Compound & Space group & Case & Theory & Result & measured \\
\hline
Ge2 N4 Zr1 & R3m & - & rVV10 & calculated smallest direct gap 0.881 eV & - \\
CdZn3Se2Te2 & P3m1 & - & evGW0@r2SCAN & calculated smallest direct gap 1.081 eV & - \\
Ag1 F1 Pb1 Se1 & P4/nmm & -1.5% biaxial (001) strain at constant perpendicular cell length & HISS & calculated smallest direct gap 2.792 eV & - \\
Cd5 Mg1 S1 Se5 & R3 & - & r2SCAN0 & calculated smallest direct gap 2.991 eV & - \\
Hf1 Pt1 Se6 Zr1 & Cm & - & HSE & calculated smallest direct gap 1.292 eV & - \\
chalcopyrite zinc silicon nitride & - & - & QSGW & calculated smallest direct gap 5.599 eV & - \\
Ba1 Cs1 F3 & R3c & using the FrBaF3 cell parameters & GGA-PBEsol & calculated smallest direct gap 5.735 eV & - \\
Hf2N2Se & Immm & - & DSH & calculated smallest direct gap 3.071 eV & - \\
NaBiW2O8 & I-4 & - & TASK & calculated smallest direct gap 4.487 eV & NaBiW2O8 (alloy, I41/a): band gap 3.47 eV (optical absorption) \\
MgZnPbSnS4 & P2/m & - & HSE & calculated smallest direct gap 0.769 eV & - \\
gallium antimonide (GaSb) & R-3m & uniaxial strain ∥ [0001]: +2% & HSE & calculated smallest direct gap 0.466 eV & unstrained GaSb (zincblende, F-43m): band gap 0.81 eV (4 K) \\
Rb1 Rh1 Te2 & R-3m & - & HSE & calculated smallest direct gap 1.265 eV & - \\
Ag2 Cu1 Ta1 Te4 & P-42m & under 6 GPa pressure & LDA & calculated smallest direct gap 0.985 eV & - \\
SnS2 & Fd-3m & -1.2% uniaxial strain along [001] & RS-DDH & calculated smallest direct gap 2.346 eV & unstrained SnS2 (CdI2 type, P-3m1): smallest direct gap 2.88 eV (single crystal, forbidden direct transitions, optical absorption) \\
Al1 Li1 Pd1 Zr1 & F-43m & - & SCAN & calculated smallest direct gap 1.161 eV & - \\
ordered Sn0.75Ge0.25Se & Pm & - & SOGGA & calculated smallest direct gap 0.931 eV & - \\
wurtsalt ZnZrN2 & P3m1 & - & CAM-B3LYP & calculated smallest direct gap 6.988 eV & - \\
ordered ZnSn0.5Ge0.5Sb2 & I-4 & - & HSE & calculated smallest direct gap 0.457 eV; hole mass (harmonic mean over directions) 0.066 m_e & - \\
AlRhF6 & R-3 & -1.5% uniaxial strain along [1-100] & HSE & calculated smallest direct gap 4.390 eV & - \\
Cs1 O4 Rb2 Re1 & I-4 & biaxially strained by +1.6% in the (001) plane & HSE & calculated smallest direct gap 3.384 eV; energy relative to the unstrained cell 1.573 meV/atom; mean in-plane stress, positive in tension 0.690 GPa & - \\
Cd1 Cl6 Ge2 & C2/m & - & HSE & calculated smallest direct gap 4.157 eV & - \\
K1 Lu1 Po2 & P63/mmc & - & HSE & calculated smallest direct gap 2.074 eV & - \\
Mg2CdHgSe4 & Pm & +1.5% biaxial strain in the (100) plane & r²SCAN & calculated smallest direct gap 1.246 eV & - \\
Ag2 Ga1 S1 Sc1 Se3 & P1 & - & r2SCANh & calculated smallest direct gap 2.655 eV & - \\
wurtzite GaN & P63mc & +1% biaxial strain in the (10-10) plane & HSE & calculated smallest direct gap 3.012 eV & unstrained GaN (2H, P63mc): band gap 3.4 eV \\
As2 Se1 Th2 & P-3m1 & - & M06-2X & calculated smallest direct gap 2.688 eV & - \\
Be7 Cd1 S5 Se3 & P3m1 & biaxially strained by +1.5% in the (0001) plane & DD-r2SCANH & calculated smallest direct gap 3.753 eV & - \\
Ag1 C2 K1 & P4/mmm & biaxially strained by -0.75% in the (110) plane & r2SCAN+D3(BJ)-ATM & calculated smallest direct gap 2.711 eV & - \\
ordered In0.5Al0.5BN2 & Pmm2 & - & r²SCAN & calculated smallest direct gap 2.675 eV & - \\
Cu2 Na1 P1 Se4 & I-42m & - & HSE & calculated smallest direct gap 2.200 eV; hole mass (harmonic mean over directions) 0.718 m_e & - \\
Cs1 F5 Pb2 & I4/mmm & uniaxial strain ∥ [100]: +0.8% & DD-r2SCANH & calculated smallest direct gap 6.436 eV & - \\
ordered Sr2Sn0.5Ge0.5O4 & C2/m & - & RS-DDH & calculated smallest direct gap 5.455 eV & - \\